Calculated properties

1. orthorhombic sodium germanate (Na₂GeO₃) in Cmc2₁: HSE06 volume per atom 13.9 A^3/atom; vs measured: volume 13.83 Å³/atom (diffraction)
2. BaAuP in I-4m2: r2SCAN DOS within ~0.4 eV of E_F 0.222 states/eV per atom